| Compound | Space group | Case | measured | Method | Result |
|---|---|---|---|---|---|
| rhombohedral GaRu | No. 166 | - | - | PBEsol | elastic stiffness c33 399.1 GPa; elastic stiffness c44 92.29 GPa; polycrystalline Poisson's ratio ν (Hill average) 0.305; longitudinal sound velocity vl (polycrystalline) 5.882 km s⁻¹; isotropic aggregate VS 3.115 km s⁻¹; θD from the mean sound velocity 436.8 K |
| AlB2-type VB2 | No. 191 | - | - | PBEsol | elastic stiffness c33 517.7 GPa; elastic stiffness c44 244.3 GPa; highest Gamma-point phonon wavenumber of the calculated cell 954.6 cm-1; polycrystalline Poisson's ratio ν (Hill average) 0.165; longitudinal sound velocity vl (polycrystalline) 11.10 km s⁻¹; isotropic aggregate VS 7.026 km s⁻¹ |
| trigonal TaHf2C3 | No. 164 | - | - | PBEsol | elastic stiffness c33 540.0 GPa; elastic stiffness c44 233.7 GPa; polycrystalline Poisson's ratio ν (Hill average) 0.200; longitudinal sound velocity vl (polycrystalline) 6.496 km s⁻¹; isotropic aggregate VS 3.979 km s⁻¹; θD from the mean sound velocity 575.3 K |
| AlB2-type HfB2 | P6/mmm | at 5 GPa | HfB2 (P6/mmm) at ambient pressure: Poisson's ratio 0.118, Debye temperature 499 K (calorimetric, low temperature, acoustic modes only convention, low-temperature heat capacity) | PBEsol | elastic stiffness c33 505.5 GPa; elastic stiffness c44 292.4 GPa; polycrystalline Poisson's ratio ν (Hill average) 0.142; longitudinal sound velocity vl (polycrystalline) 7.436 km s⁻¹; isotropic aggregate VS 4.804 km s⁻¹; θD from the mean sound velocity 739.1 K |
| rutile SnO2 | - | -2% biaxial strain in the (001) plane | unstrained SnO2 (P42/mnm): C33 449.6 GPa (single crystal), Poisson's ratio 0.29 (298 K); unstrained SnO2 (cassiterite (rutile structure), P42/mnm): C44 103.1 GPa (298 K) | PBEsol | elastic stiffness c33 408.9 GPa; elastic stiffness c44 97.80 GPa; strain energy 9.608 meV/atom; average in-plane stress (tensile positive) -6.123 GPa; polycrystalline Poisson's ratio ν (Hill average) 0.321 |
| tetragonal Zn2SSe | No. 115 | -1% biaxial strain in the (001) plane | - | PBEsol | elastic stiffness c33 104.2 GPa; elastic stiffness c44 42.86 GPa; strain energy 1.436 meV/atom; average in-plane stress (tensile positive) -0.942 GPa; polycrystalline Poisson's ratio ν (Hill average) 0.317; longitudinal sound velocity vl (polycrystalline) 4.883 km s⁻¹ |
| tetragonal Cu2SrGe2 | No. 139 | - | - | PBEsol | elastic stiffness c33 137.9 GPa; elastic stiffness c44 44.15 GPa; polycrystalline Poisson's ratio ν (Hill average) 0.267; longitudinal sound velocity vl (polycrystalline) 4.633 km s⁻¹; isotropic aggregate VS 2.613 km s⁻¹; θD from the mean sound velocity 330.0 K |
| trigonal AlInP2 | No. 156 | - | - | PBEsol | elastic stiffness c33 153.2 GPa; elastic stiffness c44 30.22 GPa; polycrystalline Poisson's ratio ν (Hill average) 0.290; Vickers hardness (empirical model) 5.587 GPa; longitudinal sound velocity vl (polycrystalline) 5.804 km s⁻¹; isotropic aggregate VS 3.158 km s⁻¹ |
| hcp Hf | P63/mmc | - | C33 197 GPa (hexagonal, single crystal, 298 K), C44 55.7 GPa (hexagonal, single crystal, 293 K), Poisson's ratio 0.26 (hcp, 298 K), longitudinal speed of sound 3671 m/s, or 3.671 km/s, transverse speed of sound 2000 m/s (hcp) | PBEsol | elastic stiffness c33 209.1 GPa; elastic stiffness c44 52.25 GPa; highest Gamma-point phonon wavenumber of the calculated cell 140.2 cm-1; polycrystalline Poisson's ratio ν (Hill average) 0.290; longitudinal sound velocity vl (polycrystalline) 3.714 km s⁻¹; isotropic aggregate VS 2.019 km s⁻¹ |
| trigonal InAg2Au | No. 156 | - | - | PBEsol | elastic stiffness c33 157.2 GPa; elastic stiffness c44 28.97 GPa; direction-averaged ωp 6.970 eV; basal-plane Drude plasma energy ħω_p 6.788 eV; Drude ħω_p (c-axis component) 7.321 eV; ⟨ρλ⟩ (orientational average) 12.74 10⁻¹⁶ Ω m² |
| akimotoite (MgSiO3) | No. 148 | at 3 GPa | MgSiO3 (R-3) at ambient pressure: longitudinal speed of sound 10.01 km/s (Brillouin scattering), transverse speed of sound 5.84 km/s (Brillouin scattering); MgSiO3 (akimotoite, R-3) at ambient pressure: Poisson's ratio 0.24; MgSiO3 (ilmenite structure, R-3) at ambient pressure: C33 382 GPa (298 K), C44 106 GPa (298 K); MgSiO3 (ilmenite, R-3) at ambient pressure: Debye temperature 943 K (298 K, from elastic constants, from room-temperature elastic moduli) | PBEsol | elastic stiffness c33 370.4 GPa; elastic stiffness c44 109.7 GPa; polycrystalline Poisson's ratio ν (Hill average) 0.248; longitudinal sound velocity vl (polycrystalline) 10.10 km s⁻¹; isotropic aggregate VS 5.848 km s⁻¹; θD from the mean sound velocity 939.3 K |
| rhombohedral TlYTe2 | No. 166 | - | - | PBEsol | elastic stiffness c33 59.63 GPa; elastic stiffness c44 31.33 GPa; polycrystalline Poisson's ratio ν (Hill average) 0.248; longitudinal sound velocity vl (polycrystalline) 3.059 km s⁻¹; isotropic aggregate VS 1.771 km s⁻¹; θD from the mean sound velocity 182.5 K |
| Hf2ZrC3 | I4/mmm | - | - | PBEsol | elastic stiffness c33 533.2 GPa; elastic stiffness c44 167.2 GPa; polycrystalline Poisson's ratio ν (Hill average) 0.203; longitudinal sound velocity vl (polycrystalline) 6.758 km s⁻¹; isotropic aggregate VS 4.126 km s⁻¹; θD from the mean sound velocity 586.3 K |
| delafossite AlCuO2 | No. 166 | at 2 GPa | - | PBEsol | elastic stiffness c33 602.9 GPa; elastic stiffness c44 36.96 GPa; polycrystalline Poisson's ratio ν (Hill average) 0.309; longitudinal sound velocity vl (polycrystalline) 7.625 km s⁻¹; isotropic aggregate VS 4.005 km s⁻¹; θD from the mean sound velocity 622.8 K |
| Sc2InN3 | I4/mmm | - | - | PBEsol | elastic stiffness c33 336.9 GPa; elastic stiffness c44 138.0 GPa; polycrystalline Poisson's ratio ν (Hill average) 0.229; longitudinal sound velocity vl (polycrystalline) 8.005 km s⁻¹; isotropic aggregate VS 4.748 km s⁻¹; θD from the mean sound velocity 690.9 K |
| WTaGe2Si2 | P4mm | - | - | PBEsol | elastic stiffness c33 423.4 GPa; elastic stiffness c44 189.8 GPa; direction-averaged ωp 3.883 eV; basal-plane Drude plasma energy ħω_p 4.474 eV; ⟨ρλ⟩ (orientational average) 21.52 10⁻¹⁶ Ω m²; in-plane ρ0 × λ (⊥ c) 16.33 10⁻¹⁶ Ω m² |